When unstrained AgAlO2 (3-layer polytype, R-3m) is measured, the band gap is 3.2 eV (powder, diffuse reflectance). We ran r²SCAN0 on delafossite silver aluminate (R-3m, No. 166) (+1.6% equibiaxial strain in (0001)) and found that its calculated bandgap energy is 3.89 eV.